{"formula": "RhNiOF7", "sg": "C2/m", "xc": "r²SCAN+U", "density [g/cm³]": 3.84, "energy above competing phases [meV/atom]": 35, "states at Fermi level [per eV per atom]": 0.61}
{"formula": "AlAu2Ir2Mn6", "sg": "I4/mmm", "xc": "r²SCAN", "density [g/cm³]": 11.71, "energy above competing phases [meV/atom]": 59, "cohesive energy [eV/atom]": 4.44, "states at Fermi level [per eV per atom]": 0.23}
{"formula": "K3LuI6", "sg": "C2", "xc": "r²SCAN with spin-orbit coupling", "band gap with spin-orbit coupling in r2SCAN [eV]": 3.85}
{"formula": "PuCe2O6", "sg": "P-3m1", "xc": "r²SCAN", "density [g/cm³]": 8.60}
{"formula": "CuBaF4", "sg": "I4/mcm", "xc": "r²SCAN+rVV10", "calculated band gap [eV]": 2.5}
{"formula": "thorium nitride fluoride", "sg": "R-3m", "xc": "r²SCAN+rVV10", "volume [Å³/atom]": 16}
{"formula": "413 MAX phase Ti4AlN3", "xc": "GGA-PBE", "shear modulus [GPa]": 150.1, "Young's modulus [GPa]": 360, "measured": "shear modulus 127 GPa, Young's modulus 310 GPa (polycrystal, 295 K, ultrasonic pulse-echo)"}
{"formula": "CrRb2F6", "sg": "C2/m", "xc": "r²SCAN+rVV10", "volume [Å³/atom]": 15, "measured": "CrRb2F6 (Fm-3m): volume 17.20 Å³/atom (diffraction)"}
{"formula": "In4RhRuLu3", "sg": "P-6", "xc": "r²SCAN", "volume [Å³/atom]": 21}
{"formula": "Cs3I2Cl3", "sg": "P4/mmm", "xc": "r²SCAN", "calculated band gap [eV]": 2.4}
{"formula": "InNa5O4", "sg": "P-4m2", "xc": "HSE", "calculated band gap [eV]": 3.2}
{"formula": "TaCoTe2", "sg": "P2_1/c", "xc": "r²SCAN+rVV10", "density [g/cm³]": 9.00, "energy above competing phases [meV/atom]": 83, "cohesive energy [eV/atom]": 4.89, "states at Fermi level [per eV per atom]": 0.21}
{"formula": "Sm2CuIn3", "sg": "Pmm2", "xc": "r²SCAN", "density [g/cm³]": 8.00, "energy above competing phases [meV/atom]": 30, "states at Fermi level [per eV per atom]": 0.61}
{"formula": "Ni2La2O5", "sg": "C2/c", "xc": "r²SCAN+U", "calculated band gap [eV]": 2.3}
{"formula": "GaTi2", "sg": "P6_3/mmc", "xc": "r²SCAN", "calculated band gap [eV]": 0.0}
{"formula": "Ge", "sg": "I4/mmm", "xc": "r²SCAN", "formation energy [eV/atom]": 0.1}
{"formula": "Co2La", "sg": "P6/mmm", "xc": "r²SCAN", "largest atomic moment [μB]": 1.71, "magnetisation [T]": 0.00, "size of the spin polarisation at Fermi level [%]": 0.0, "lead of parallel spins over the best other order [meV per magnetic atom]": -57.5}
{"formula": "K6Te5", "sg": "C2/m", "xc": "GGA-PBE", "net magnetic moment [μB/atom]": 0.0}
{"formula": "Ir5WP", "sg": "P4/mmm", "xc": "r²SCAN", "formation energy [eV/atom]": -0.4}
{"formula": "praseodymium oxide iodide", "sg": "P4/nmm", "xc": "HSE", "remark": "4f levels left out", "calculated least direct gap [eV]": 4.79}
{"formula": "Al4AuTmGe2", "sg": "R-3m", "xc": "r²SCAN", "formation energy [eV/atom]": -0.5}
{"formula": "Li12O7", "sg": "Cmmm", "xc": "r²SCAN", "density [g/cm³]": 2.03, "energy above competing phases [meV/atom]": 64, "cohesive energy [eV/atom]": 3.87}
{"formula": "LiAuO2H2", "sg": "Pccm", "xc": "optB86b-vdW", "formation energy [eV/atom]": -1.0}
{"formula": "Cu6Eu2P5", "sg": "I4/mmm", "xc": "r²SCAN", "density [g/cm³]": 7.01, "energy above competing phases [meV/atom]": -1, "cohesive energy [eV/atom]": 4.03, "states at Fermi level [per eV per atom]": 0.23}
{"formula": "V2MnO4", "sg": "Fd-3m", "xc": "r²SCAN+U", "calculated band gap [eV]": 0.9}
{"formula": "Fe2MnTl2S5", "sg": "Imm2", "xc": "r²SCAN", "formation energy [eV/atom]": -0.6}
{"formula": "Ir4HfLu3", "sg": "Im-3m", "xc": "GGA-PBE", "volume [Å³/atom]": 19}
{"formula": "Mn2Na3Sb3O12", "sg": "P1", "xc": "r²SCAN+U", "remark": "the magnetic order is undecided", "net magnetic moment [μB/atom]": 0.1}
{"formula": "zinc metaborate", "sg": "I-42d", "xc": "r²SCAN", "formation energy [eV/atom]": -2.3}
{"formula": "AuLaO2", "sg": "Pmmn", "xc": "r²SCAN+rVV10", "net magnetic moment [μB/atom]": 0.0}
{"formula": "WTi2B2C2", "sg": "P-6m2", "xc": "r²SCAN+rVV10", "volume [Å³/atom]": 10}
{"formula": "CuAl2PN4", "sg": "I-42m", "xc": "r²SCANh", "formation energy [eV/atom]": -1.0}